Relaxed structures from a DFT study of interstitial Ni in AlP (F-43m); neutral

They can include metastable forms, forms that only their symmetry keeps from distorting, and reference structures, such as a clean host or a free molecule. Many lattices were held, and may come from another functional.

A supercell with the defect (32 Al, 1 Ni and 32 P atoms), relaxed in r2SCAN:
65
Lattice="0 10.945 0 -10.945 0 0 0 0 10.945" pbc="T T T"
Ni -8.212 0.004 0.004
Al -5.469 0 -0.001
Al -0.002 0.001 0
Al -8.209 2.739 0
Al -2.736 2.733 -0.001
Al -10.941 5.473 -0.001
Al -5.475 5.473 -0.001
Al -8.208 8.207 -0.001
Al -2.736 8.213 -0.001
P -9.586 1.376 1.377
P -4.108 1.369 1.369
P -6.84 4.101 1.369
P -1.369 4.104 1.366
P -9.578 6.843 1.369
P -4.105 6.84 1.367
P -6.834 9.569 1.376
P -1.365 9.575 1.369
Al -8.209 0.001 2.738
Al -2.736 0 2.732
Al -5.472 2.737 2.736
Al -0.008 2.745 2.744
Al -8.208 5.473 2.732
Al -2.736 5.473 2.736
Al -5.465 8.202 2.743
Al 0 8.209 2.736
P -6.84 1.368 4.102
P -1.369 1.366 4.105
P -9.575 4.104 4.105
P -4.105 4.104 4.105
P -6.843 6.84 4.105
P -1.369 6.84 4.105
P -9.578 9.575 4.102
P -4.105 9.579 4.105
Al -10.941 0 5.472
Al -5.475 0.001 5.472
Al -8.208 2.733 5.472
Al -2.736 2.737 5.472
Al -5.471 5.473 5.472
Al 0 5.473 5.472
Al -8.208 8.213 5.472
Al -2.736 8.208 5.472
P -9.578 1.369 6.844
P -4.105 1.366 6.841
P -6.843 4.104 6.841
P -1.369 4.104 6.841
P -9.575 6.84 6.841
P -4.104 6.84 6.841
P -6.84 9.575 6.844
P -1.369 9.579 6.841
Al -8.208 0 8.205
Al -2.736 0.001 8.212
Al -5.465 2.744 8.201
Al 0 2.737 8.208
Al -8.208 5.473 8.212
Al -2.736 5.473 8.207
Al -5.472 8.209 8.208
Al -0.007 8.202 8.201
P -6.834 1.374 9.57
P -1.366 1.369 9.576
P -9.578 4.101 9.576
P -4.105 4.104 9.579
P -6.84 6.843 9.576
P -1.369 6.84 9.579
P -9.584 9.569 9.57
P -4.108 9.575 9.576

A supercell with the defect (108 Al, 1 Ni and 108 P atoms), relaxed in r2SCAN:
217
Lattice="0 16.4175 0 -16.4175 0 0 0 0 16.4175" pbc="T T T"
Ni -13.681 0 0
Al -10.943 0 0
Al -5.472 0 0
Al -0.002 0 0
Al -13.681 2.738 0
Al -8.21 2.734 0.001
Al -2.735 2.734 -0.001
Al -16.415 5.471 -0.001
Al -10.947 5.471 0.001
Al -5.472 5.472 0
Al -13.681 8.209 0
Al -8.21 8.209 0
Al -2.735 8.209 0
Al -16.415 10.947 0.001
Al -10.947 10.947 -0.001
Al -5.472 10.946 0
Al -13.681 13.679 0
Al -8.21 13.683 -0.001
Al -2.735 13.683 0.001
P -15.057 1.375 1.376
P -9.581 1.369 1.369
P -4.104 1.368 1.368
P -12.312 4.1 1.369
P -6.841 4.103 1.368
P -1.368 4.104 1.367
P -15.049 6.84 1.368
P -9.578 6.84 1.368
P -4.104 6.84 1.368
P -12.314 9.578 1.368
P -6.841 9.577 1.368
P -1.367 9.577 1.368
P -15.05 12.317 1.369
P -9.577 12.313 1.367
P -4.104 12.314 1.368
P -12.306 15.042 1.376
P -6.841 15.05 1.368
P -1.364 15.048 1.369
Al -13.681 0 2.738
Al -8.21 0.001 2.734
Al -2.735 -0.001 2.734
Al -10.944 2.737 2.737
Al -5.472 2.736 2.736
Al -0.007 2.744 2.744
Al -13.68 5.471 2.734
Al -8.209 5.472 2.736
Al -2.737 5.473 2.737
Al -10.945 8.209 2.736
Al -5.472 8.209 2.736
Al 0 8.209 2.736
Al -13.682 10.947 2.734
Al -8.208 10.945 2.737
Al -2.736 10.945 2.736
Al -10.938 13.674 2.744
Al -5.473 13.682 2.736
Al -0.001 13.681 2.737
P -12.312 1.369 4.101
P -6.841 1.368 4.104
P -1.368 1.367 4.105
P -15.048 4.104 4.105
P -9.576 4.105 4.105
P -4.105 4.104 4.104
P -12.313 6.84 4.104
P -6.841 6.841 4.104
P -1.368 6.841 4.104
P -15.049 9.577 4.104
P -9.577 9.577 4.104
P -4.104 9.577 4.104
P -12.315 12.313 4.105
P -6.84 12.313 4.104
P -1.369 12.313 4.105
P -15.05 15.048 4.101
P -4.104 15.05 4.104
P -9.577 15.051 4.105
Al -16.415 -0.001 5.471
Al -10.947 0.001 5.471
Al -5.472 0 5.471
Al -13.68 2.734 5.471
Al -8.209 2.736 5.472
Al -2.737 2.737 5.473
Al -10.945 5.472 5.472
Al -5.473 5.473 5.472
Al 0 5.473 5.473
Al -13.681 8.209 5.471
Al -8.209 8.209 5.472
Al -2.736 8.209 5.472
Al -10.945 10.945 5.473
Al -5.472 10.945 5.472
Al 0 10.945 5.472
Al -13.682 13.683 5.471
Al -8.208 13.681 5.473
Al -2.736 13.681 5.472
P -15.049 1.368 6.84
P -9.578 1.368 6.84
P -4.104 1.368 6.841
P -12.313 4.103 6.84
P -6.841 4.104 6.841
P -1.368 4.104 6.841
P -15.049 6.84 6.841
P -9.577 6.841 6.841
P -4.104 6.841 6.841
P -12.314 9.577 6.841
P -6.841 9.577 6.841
P -1.368 9.577 6.841
P -15.049 12.314 6.84
P -9.577 12.313 6.841
P -4.104 12.313 6.841
P -12.314 15.05 6.84
P -6.841 15.05 6.841
P -1.367 15.05 6.84
Al -13.681 0 8.209
Al -8.21 0 8.209
Al -2.735 0 8.209
Al -10.945 2.736 8.209
Al -5.472 2.736 8.209
Al 0 2.736 8.209
Al -13.681 5.472 8.209
Al -8.209 5.473 8.208
Al -2.736 5.473 8.209
Al -10.945 8.209 8.209
Al -5.472 8.209 8.209
Al 0 8.209 8.209
Al -13.681 10.946 8.209
Al -8.209 10.945 8.209
Al -2.736 10.945 8.208
Al -10.945 13.682 8.209
Al -5.472 13.681 8.209
Al 0 13.682 8.209
P -12.314 1.368 9.578
P -6.841 1.368 9.577
P -1.367 1.368 9.578
P -15.049 4.103 9.578
P -9.577 4.104 9.577
P -4.104 4.104 9.577
P -12.314 6.84 9.577
P -6.841 6.841 9.577
P -1.368 6.841 9.577
P -15.049 9.577 9.577
P -9.577 9.577 9.577
P -4.104 9.577 9.577
P -12.313 12.314 9.578
P -6.841 12.313 9.577
P -1.368 12.313 9.577
P -15.049 15.05 9.578
P -9.578 15.05 9.578
P -4.104 15.05 9.577
Al -16.415 0.001 10.947
Al -10.947 -0.001 10.947
Al -5.472 0 10.946
Al -13.682 2.734 10.947
Al -8.208 2.737 10.944
Al -2.736 2.736 10.945
Al -10.945 5.473 10.944
Al -5.472 5.473 10.945
Al 0 5.472 10.945
Al -13.681 8.209 10.946
Al -8.209 8.209 10.945
Al -2.736 8.209 10.945
Al -10.945 10.945 10.945
Al -5.473 10.945 10.945
Al 0 10.945 10.944
Al -13.68 13.683 10.947
Al -8.209 13.681 10.945
Al -2.737 13.681 10.944
P -15.05 1.369 12.317
P -9.577 1.367 12.313
P -4.104 1.368 12.314
P -12.315 4.104 12.313
P -6.84 4.104 12.313
P -1.369 4.105 12.313
P -15.049 6.84 12.314
P -9.577 6.841 12.313
P -4.104 6.841 12.313
P -12.313 9.577 12.314
P -6.841 9.577 12.313
P -1.368 9.577 12.313
P -15.048 12.313 12.313
P -9.576 12.313 12.313
P -4.105 12.313 12.313
P -12.312 15.048 12.317
P -6.841 15.05 12.314
P -1.368 15.051 12.313
Al -13.681 0 13.679
Al -8.21 -0.001 13.683
Al -2.735 0.001 13.683
Al -10.938 2.744 13.674
Al -5.473 2.736 13.682
Al -0.001 2.737 13.681
Al -13.682 5.471 13.683
Al -8.208 5.473 13.681
Al -2.736 5.472 13.681
Al -10.945 8.209 13.682
Al -5.472 8.209 13.681
Al 0 8.209 13.682
Al -13.68 10.947 13.683
Al -8.209 10.945 13.681
Al -2.737 10.945 13.681
Al -10.944 13.681 13.681
Al -5.472 13.682 13.682
Al -0.007 13.674 13.674
P -12.306 1.375 15.042
P -6.841 1.368 15.05
P -1.364 1.369 15.048
P -15.05 4.1 15.048
P -4.104 4.103 15.05
P -12.314 6.84 15.05
P -6.841 6.84 15.05
P -1.367 6.84 15.05
P -15.049 9.578 15.05
P -9.578 9.577 15.05
P -4.104 9.577 15.05
P -12.312 12.317 15.048
P -6.841 12.314 15.05
P -15.057 15.042 15.042
P -9.581 15.048 15.048
P -4.104 15.05 15.05
P -9.577 4.104 15.051
P -1.368 12.313 15.051

A supercell with the defect (32 Al, 1 Ni and 32 P atoms), relaxed in HSE06 with r2SCAN's correction to the forces for the k-mesh:
65
Lattice="0 10.9393 0 -10.9393 0 0 0 0 10.9393" pbc="T T T"
Ni -8.204 0 0
Al -5.47 0.001 -0.001
Al 0.001 0.001 -0.001
Al -8.204 2.735 -0.001
Al -2.734 2.731 -0.001
Al -10.935 5.47 -0.001
Al -5.473 5.47 -0.001
Al -8.204 8.205 -0.001
Al -2.734 8.209 -0.001
P -9.584 1.379 1.38
P -4.106 1.367 1.368
P -6.837 4.098 1.368
P -1.369 4.103 1.366
P -9.573 6.84 1.368
P -4.102 6.836 1.366
P -6.826 9.56 1.38
P -1.365 9.571 1.368
Al -8.204 0.001 2.734
Al -2.734 0.001 2.73
Al -5.469 2.735 2.734
Al -0.01 2.746 2.745
Al -8.204 5.47 2.73
Al -2.734 5.47 2.735
Al -5.458 8.194 2.745
Al 0 8.205 2.734
P -6.837 1.367 4.099
P -1.369 1.364 4.104
P -9.57 4.103 4.104
P -4.103 4.102 4.103
P -6.84 6.836 4.104
P -1.368 6.836 4.103
P -9.573 9.571 4.099
P -4.102 9.574 4.104
Al -10.935 0.001 5.469
Al -5.473 0.001 5.469
Al -8.204 2.731 5.469
Al -2.734 2.736 5.469
Al -5.468 5.47 5.469
Al 0 5.47 5.469
Al -8.204 8.209 5.469
Al -2.734 8.204 5.469
P -9.573 1.367 6.841
P -4.102 1.364 6.837
P -6.84 4.103 6.837
P -1.368 4.102 6.837
P -9.57 6.836 6.837
P -4.103 6.836 6.837
P -6.837 9.571 6.841
P -1.369 9.574 6.837
Al -8.204 0.001 8.204
Al -2.734 0.001 8.208
Al -5.458 2.746 8.193
Al 0 2.735 8.204
Al -8.204 5.47 8.208
Al -2.734 5.47 8.203
Al -5.469 8.205 8.204
Al -0.01 8.194 8.193
P -6.826 1.379 9.561
P -1.365 1.367 9.572
P -9.573 4.098 9.572
P -4.102 4.103 9.575
P -6.837 6.84 9.572
P -1.369 6.836 9.575
P -9.584 9.56 9.561
P -4.106 9.571 9.572

A supercell with the defect (32 Al, 1 Ni and 32 P atoms), relaxed in PBEsol with r2SCAN's correction to the forces for the k-mesh:
65
Lattice="0 10.9427 0 -10.9427 0 0 0 0 10.9427" pbc="T T T"
Ni -8.207 0.004 0.002
Al -5.471 0 0
Al 0 0.001 -0.001
Al -8.207 2.736 0
Al -2.735 2.732 -0.001
Al -10.937 5.472 -0.001
Al -5.476 5.472 0
Al -8.206 8.207 -0.001
Al -2.735 8.212 0
P -9.585 1.376 1.378
P -4.108 1.368 1.369
P -6.839 4.099 1.369
P -1.369 4.103 1.365
P -9.576 6.843 1.369
P -4.104 6.839 1.366
P -6.832 9.566 1.377
P -1.364 9.574 1.369
Al -8.207 0.001 2.735
Al -2.735 0 2.73
Al -5.47 2.737 2.736
Al -0.01 2.746 2.745
Al -8.207 5.472 2.73
Al -2.735 5.472 2.736
Al -5.462 8.198 2.745
Al 0 8.207 2.735
P -6.839 1.368 4.099
P -1.369 1.364 4.105
P -9.572 4.104 4.104
P -4.104 4.103 4.104
P -6.843 6.838 4.104
P -1.368 6.839 4.104
P -9.576 9.574 4.1
P -4.104 9.577 4.104
Al -10.938 0 5.471
Al -5.476 0 5.471
Al -8.207 2.732 5.471
Al -2.735 2.737 5.471
Al -5.47 5.472 5.471
Al 0 5.472 5.471
Al -8.207 8.212 5.471
Al -2.735 8.207 5.471
P -9.576 1.368 6.844
P -4.104 1.364 6.839
P -6.843 4.103 6.839
P -1.369 4.103 6.839
P -9.573 6.839 6.84
P -4.103 6.838 6.839
P -6.839 9.573 6.844
P -1.368 9.577 6.839
Al -8.207 0 8.206
Al -2.735 0 8.211
Al -5.462 2.746 8.197
Al 0 2.737 8.206
Al -8.207 5.472 8.211
Al -2.735 5.472 8.206
Al -5.47 8.207 8.206
Al -0.009 8.198 8.198
P -6.831 1.375 9.567
P -1.364 1.368 9.574
P -9.576 4.099 9.574
P -4.104 4.103 9.578
P -6.839 6.843 9.574
P -1.369 6.838 9.579
P -9.584 9.566 9.568
P -4.108 9.573 9.574
